DFT results

## Heusler MoCo2Si in Fm-3m
PBEsol results
remark: doubtful
highest spin magnetic moment among all atomic sites: 0.973 Bohr magnetons

## Hf2 Se6 Ti1, atomically thin sheet
PBEsol results
length of lattice vector a: 6.290 Å
mean nearest-neighbour distance: 2.583 Å
separation of the outermost nuclei along the surface normal: 3.129 Å
minimum first-shell distance around Se: 2.566 Å
distance from selenium to the furthest atom in its first coordination sphere: 2.641 Å

## α-CsCrCl3 in P63/mmc, spins ferromagnetic
r2SCAN results
density of states N(E) averaged over approximately EF ± 0.2 eV: 0.595 states/eV per atom
spin polarization around the Fermi energy: 100 %
highest spin magnetic moment among all atomic sites: 3.766 Bohr magnetons
measured: CsCrCl3 (phase not stated): ordered moment 3.2 μB (for Cr, neutron diffraction)

## dolomite-type BaB2TiO6 in R-3, +1% uniaxial strain along [0001]
PBEsol results
mean transverse strain ε_trans: -0.199 %

## hexagonal O2 Si1 in P6222, +0.5% [0001] uniaxial strain
r2SCAN results
cell volume per atom: 13.7 Å³/atom
measured: unstrained O2 Si1 (P6222): volume 13.23 Å³/atom (diffraction)

## Zr2CN in R-3m, +3% biaxial strain in the (0001) plane
PBEsol results
cell volume per atom: 12.8 Å³/atom

## orthorhombic Ga2 Se1 Te3 Tl2 in Fmm2
PBE results
mh* (harmonic average over directions): 0.522 m_e

## trigonal ordered In0.5Al0.5N in P3m1
PBEsol results
remark: without LO-TO splitting
highest Γ-point phonon frequency: 707 cm-1

## monoclinic Cd6 Hg2 Mg1 Te10 Zn1 in Pm, (001) plane strained biaxially by +2%, remaining dimensions unchanged
PET-MAD-S 1.6 (machine-learned potential) results
energy difference ΔE with respect to the unstrained lattice: 7.310 meV atom⁻¹
average in-plane normal stress (+ tensile, − compressive): 1.625 GPa

## tetragonal O1 Zn1 in P42/mnm
revPBE+D3(BJ) results
remark: doubtful
mean clamped-ion dielectric constant: 4.742
orientationally averaged refractive index in the long-wavelength limit: 2.178
measured: O1 Zn1 (wurtzite, P63mc): electronic permittivity 3.75; O1 Zn1 (zincite, P63mc): refractive index 2.013 (at 589 nm)

## hexagonal Co3 Cr3 Ge2 in P-6m2
MACE-MPA-0 (machine-learned potential) results
cell volume per atom: 11.6 Å³/atom

## tetragonal Mg2 O6 Ti1 Zr1 in P4/mmm
AM05 results
G_VRH: 78.15 GPa
E_Hill: 204.3 GPa
C11: 278.3 GPa
C12: 166.1 GPa
C13: 89.75 GPa

## monoclinic Mo3 Nb1 S6 Se2 in Pm
PBE+D3(BJ) results
average distance from the Nb site to its 6 nearest neighbors: 2.480 Å

## AlBN2 in R3m, -2% biaxial strain in the (0001) plane
WC results
theoretical band gap: 2.93 eV

## rhombohedral ordered Si0.5Ge0.125Sn0.375 in R3m, +1.6% (0001) biaxial strain
GFN1-xTB (tight binding) results
energy difference ΔE with respect to the unstrained lattice: 3.626 meV atom⁻¹
average in-plane normal stress (+ tensile, − compressive): 1.330 GPa

## Co3Pd3In2Bi2 in Pmm2
PBE+rVV10L results
net magnetic moment μ: 0.26 μ_B/atom

## tetragonal Cl6 Cs2 Pb1 Sn1 in P4/mmm
PW91 results
mh* (harmonic average over directions): 0.162 m_e

## Hf3Ti2N5 in I4/mmm
PBE results
cell volume per atom: 11.1 Å³/atom

## MgZn4S5 in I-4
r2SCAN+D4 results
remark: doubtful: it includes the strain energy of another functional's geometry
heat of formation: -1.16 eV/atom

## PtS in P42/mmc, +2% biaxial strain in the (001) plane
optB88-vdW results
cell volume per atom: 19.7 Å³/atom
measured: unstrained PtS (P42/mmc): volume 18.36 Å³/atom (diffraction)

## monoclinic Nb1 Pt1 Se4 in P2/m
PBE+D3(BJ) results
calculated density: 7.816 g cm⁻³
mean nearest-neighbour distance: 2.553 Å
length of lattice vector a: 5.662 Å
lattice constant b: 3.628 Å
unit-cell parameter c: 6.247 Å
β angle of the conventional unit cell: 90.78 deg

## tetragonal Co3 Mo1 Pt3 Ti1 in P-4m2
revTPSS results
net magnetic moment μ: 0.19 μ_B/atom

## monoclinic As3 Nb5 P3 Ta1 in Cm
PET-OMat-S (machine-learned potential) results
remark: without LO-TO splitting
highest Γ-point phonon frequency: 384 cm-1

## wurtzite AlP in P63mc
r2SCAN results
cell volume per atom: 20.6 Å³/atom

## CuGaCr2Se6 in R3, +0.5% uniaxial strain along [0001]
HSEsol results
net magnetic moment μ: 0.45 μ_B/atom

## tetragonal Ag1 Mn6 N2 Zn1 in P4/mmm
LDA results
cell volume per atom: 10.5 Å³/atom

## Mn2AlB2 MAB phase in Cmmm
MACE-MPA-0 (machine-learned potential) results
cell volume per atom: 9.0 Å³/atom
measured: volume 9.35 Å³/atom (diffraction)

## ZrMoSe4 in P-6m2
rev-vdW-DF2 results
calculated density: 6.137 g cm⁻³
mean nearest-neighbour distance: 2.625 Å
length of lattice vector a: 3.489 Å
unit-cell parameter c: 12.91 Å
average distance from the Se site to its 3 nearest neighbors: 2.625 Å

## trigonal ordered CdS0.75Te0.25 in P3m1, -1.2% (0001) biaxial strain
PBEsol results
remark: without LO-TO splitting
highest Γ-point phonon frequency: 295 cm-1

## wurtzite GaAs, at 1 GPa
PBE0 results
theoretical band gap: 1.56 eV
measured: GaAs (F-43m) at ambient pressure: band gap 1.43 eV (bulk)

## tetragonal Al2 O6 Sr1 Zr1 in I-42m
SCAN results
average electron effective mass: 1.21 m_e

## WCrSi4 in Cmmm, +0.8% biaxial strain in the (001) plane
BLYP results
density of states N(E) averaged over approximately EF ± 0.2 eV: 0.096 states/eV per atom